First-principles data

formula & symmetry & case & theory & calculated VBM–CBM gap [eV] & experiment \\
\hline
Mg$_3$CaGeN$_4$ & #8 & - & TASK & 2.31 & - \\
Be$_2$La$_2$O$_5$ & #15 & - & HSEsol & 5.66 & - \\
hexagonal perovskite barium nickelate & - & - & DD-r2SCANH with spin-orbit coupling & 3.61 & - \\
ZnMg$_3$Te$_4$ & #215 & - & HSE & 2.82 & - \\
Cd$_2$HgS$_3$ & #43 & - & r2SCANh & 1.47 & - \\
LiSrSbS3 & P21/c & - & HSE & 2.48 & - \\
CrRb$_2$O$_3$ & #15 & - & r²SCAN & 1.53 & - \\
Ag$_2$GeS$_3$ & #36 & - & HSE & 1.70 & band gap 2.04 eV (powder, UV-vis diffuse reflectance) \\
Mg2IrAl & P63/mmc & - & r²SCAN & 0.00 & - \\
orthorhombic BiF$_3$ & - & NM calculation & r2SCAN+rVV10 & 5.70 & - \\
PbAl2S4 & I422 & - & DD-RSH-CAM with spin-orbit coupling & 2.66 & - \\
GaCdAgTe$_3$ & #8 & - & QSGW & 1.19 & - \\
La3Ga5GeO14 & P321 & - & r²SCAN & 4.14 & - \\
GaMg$_2$AgTe$_4$ & #121 & - & HSE & 2.18 & - \\
BiSb$_3$Te$_6$ & #160 & - & rev-vdW-DF2 & 0.00 & BiSb3Te6 (alloy, R-3m): band gap 0.17 eV (FTIR absorption edge) \\
Cu$_3$Y$_7$Te$_{12}$ & #1 & - & r2SCAN+rVV10 & 0.66 & - \\
FeYBa$_2$O$_5$ & #14 & - & r2SCAN+U & 3.27 & - \\
chalcopyrite CuInS2 & I-42d & - & an optimally tuned hybrid with spin-orbit coupling & 1.29 & band gap 1.5 eV (chalcopyrite, 298 K) \\
Sr3Sb2Te2S4 & R-3m & - & HSE & 1.27 & - \\
foordite Nb$_2$SnO$_6$ & - & - & HSE06 with spin-orbit coupling & 2.52 & optical gap 2.33 eV (roughly, with about 2.45 eV in most powders from a flux, at an unstated temperature, by diffuse reflectance) \\
AlSiTe & #164 & - & HSE & 1.50 & - \\
α-Al$_4$SiC$_4$ & - & - & GW (G0W0@r2SCAN) & 2.21 & band gap 2.5 eV (hexagonal wurtzite-type Al4SiC4, phase modulated spectroscopic ellipsometry) \\
CdCu$_2$GeTe$_3$Se & #8 & - & r2SCAN+rVV10 & 0.11 & - \\
HfS$_2$O$_8$ & #62 & - & DD-RSH-CAM with spin-orbit coupling & 8.46 & - \\